{"compound": "silicon(IV) oxide", "space_group": "C222₁", "observed": "SiO2 (amorphous): electronic permittivity = 2.13; SiO2 (tridymite): refractive index = 1.47 (at 589 nm)", "method": "DFT (LDA)", "lowest optical-branch frequency at the BZ center (negative for an imaginary mode) [1/cm]": 51.64, "average high-frequency dielectric constant": 2.252, "directionally averaged long-wavelength refractive index": 1.500}
{"compound": "PtS₈Sn₃", "space_group": "R-3m", "system": "(0001) in-plane biaxial strain of -0.8%", "method": "HSE06@PBE", "remark": "doubtful: the step to a band edge, which was taken from another method's bands, may not hold here", "theoretical energy gap [eV]": 1.8}
{"compound": "Nb₂S₈TaV", "system": "2D form, biaxially strained in plane by +2.4%", "method": "DFT (PBEsol)", "average DOS within approximately ±0.2 eV of the Fermi level [states/eV per atom]": 0.581, "electron spin polarization in an energy window around E_F [%]": 30.94, "largest local spin magnetic moment μ_spin [Bohr magnetons]": 1.276}
{"compound": "CoPdSi2", "space_group": "P21", "method": "revTPSS", "average DOS within approximately ±0.2 eV of the Fermi level [states/eV per atom]": 0.415}
{"compound": "21R-carborundum", "system": "(11-20) in-plane biaxial strain of +1.5%", "method": "EDIP (force field)", "E_strained − E_unstrained [meV/atom]": 7.050, "⟨σ_∥⟩ (tension positive) [GPa]": 7.139}
{"compound": "Y3Sc2GaN6", "space_group": "P3m1", "system": "on the lattice of Y3Sc2InN6", "method": "DFT (PBE)", "theoretical E_g^dir [eV]": 1.077}
{"compound": "AgW₄", "space_group": "I4/m", "method": "EAM (force field)", "remark": "without LO-TO splitting", "ω_max(Γ) [1/cm]": 214}
{"compound": "AsCaCdI", "space_group": "Pmm2", "system": "under uniaxial strain of +2% in the [001] direction", "method": "HSE06@PBE", "theoretical energy gap [eV]": 1.7}
{"compound": "BiFeO3", "space_group": "R3m", "observed": "BiFeO3 (R3c): volume = 12.46 Å³/atom (298 K, diffraction)", "method": "MACE-MPA-0 (machine-learned potential)", "V/N [Å3/atom]": 14}
{"compound": "N₂ScY", "space_group": "P4/mmm", "method": "DFT (LDA)", "remark": "without LO-TO splitting", "ω_max(Γ) [1/cm]": 535}
{"compound": "BeS₄Zn₃", "space_group": "P3m1", "system": "(11-20) in-plane biaxial strain of +1%", "method": "DFT (PBEsol)", "m_e* [mₑ]": 0.21}
{"compound": "C₂CuO₆Sb", "space_group": "R-3", "method": "DFT (PBEsol)", "remark": "doubtful", "m_e* [mₑ]": 1.66}
{"compound": "Al3P2As", "space_group": "P3m1", "system": "-3.6% biaxial strain in the (0001) plane", "method": "DFT (PBEsol)", "lattice parameter a [Å]": 3.776, "c-axis lattice parameter [Å]": 9.797, "density [g/cc]": 2.989, "mean NN distance [Å]": 2.347, "shortest As–X distance (X in the first shell) [Å]": 2.380, "first-shell As bond distance (max.) [Å]": 2.442}
{"compound": "Sc3AlGaN5", "space_group": "Imm2", "system": "+1.5% biaxial strain in the (010) plane", "method": "DFT (PBE)", "E_strained − E_unstrained [meV/atom]": 5.769, "⟨σ_∥⟩ (tension positive) [GPa]": 5.620}
{"compound": "Ag₂CuIr₃", "space_group": "P3m1", "method": "PET-OMat-S (machine-learned potential)", "enthalpy of formation [eV per atom]": 0.2}
{"compound": "rock-salt SnSb", "space_group": "Fm-3m", "system": "+1% uniaxial strain along [111]", "observed": "unstrained SnSb (Fm-3m): volume = 28.79 Å³/atom (diffraction)", "method": "DFT (PBE)", "V/N [Å3/atom]": 30}